DFT results

Ge5SiN8 (I-4) / DFT (PBE) / volume: 11.3 Å³ per atom
Ga2PSb (P4/mmm) / DFT (LDA) / density of states within about 0.2 eV of the Fermi level: 0.521 states/eV per atom / mean Fermi velocity: 8.450 10⁵ m/s
Li4AsH (I4_1/a, #88), uniaxial [001] strain of -1.5% / DFT (PBEsol) / mean transverse strain: 0.456 %
K2Hg3Ge2S8 (C2, #5), shear strain of +1.12% between the [001] and [010] directions / PBE0@PBE / computed band gap: 3.15 eV [experiment: unstrained K2Hg3Ge2S8 (C2): band gap = 2.7 eV]
TaW (P2/m, #10), uniaxial [100] strain of -0.5% / PET-MAD-S 1.6 (machine-learned potential) / volume: 16.9 Å³ per atom
Ca2SnO4 (Pbam) / PBE+D3 / volume: 13.4 Å³ per atom [experiment: volume = 13.02 Å³/atom (diffraction)]
GeScSbTe4, sheet / DFT (r2SCAN) (remark: doubtful) / ionization potential: 3.52 eV
InGaNSb (R3m, #160) / PET-OMat-S (machine-learned potential) / shear modulus (Hill average): 21.14 GPa / Young's modulus (Hill average): 56.70 GPa / elastic constant C11: 89.19 GPa / elastic constant C12: 50.06 GPa / elastic constant C13: 36.41 GPa / elastic constant C33: 110.8 GPa
Nb3MoCo8 (P-4m2, #115), external pressure of 6 GPa / SevenNet-0 (machine-learned potential) / volume: 12.3 Å³ per atom
CaSnZr2O6 (Pmm2, #25) / HSE06@PBE / computed band gap: 4.02 eV
zinc-blende CuCl (F-43m, #216), (110) plane strained biaxially by -0.75% / CHGNet 0.3.0+D3(BJ) (machine-learned potential) / volume: 18.6 Å³ per atom [experiment: unstrained CuCl (F-43m): volume = 19.90 Å³/atom (diffraction)]
Fe2Se3O9 (P6_3/m, #176) / DFT (r2SCAN) (remark: not the ground state) / net moment: 0.71 μB per atom
HfV2IrO8 (C2/m, #12) / DFT (LDA) (remark: doubtful) / energy of formation: -2.69 eV per atom
Al2TaBiO8 (P2) / PET-OMAD-S (machine-learned potential) / lowest optical phonon at the zone centre (negative if imaginary): 118.0 cm⁻¹
NbW2MoSe8 (Pmm2, #25) / DFT (LDA) (remark: doubtful) / density of states within about 0.4 eV of the Fermi level: 0.262 states/eV per atom
TiPtSi (Pnma), +0.8% biaxial strain in the (001) plane / DFT (PBE) / longest distance from Ti to its first shell of neighbours: 3.397 Å / strain normal to the (001) plane: -0.566 %
CoSi (P6_3/mmc, #194) / RPBE / density of states within about 0.2 eV of the Fermi level: 0.832 states/eV per atom
Pb2ZrHfO6 (Fm-3m) / MACE-MPA-0 (machine-learned potential) / energy of formation: -2.62 eV per atom
cubic AlP, (001) plane strained biaxially by +1% / HSE06@PBE / computed smallest direct gap: 4.002 eV [experiment: unstrained AlP (F-43m): smallest direct gap = 3.56 eV (300 K)]
TaMoCN (P-6, #174) / DFT (r2SCAN) / volume: 11.3 Å³ per atom
Nb2NAsO (P2/m, #10), external pressure of 6 GPa / MACE-MPA-0 (machine-learned potential) (remark: doubtful: it relaxed to a cell whose proportions differ from the given one's by over 8%) / volume: 18.2 Å³ per atom
Cu4HfSnO8 (P2/m, #10), lattice parameters set to Cd4HfSnO8 values / DFT (PBE) / density of states within about 0.4 eV of the Fermi level: 0.750 states/eV per atom / spin polarisation near the Fermi level: -6.19 % / largest spin moment on one atom: 0.257 μB
ScGe2SbS5, 2D form, +1% in-plane biaxial strain / PW91 / computed band gap: 0.89 eV
InGaS3 (R3c) / PET-OMAD-S (machine-learned potential) / volume: 19.9 Å³ per atom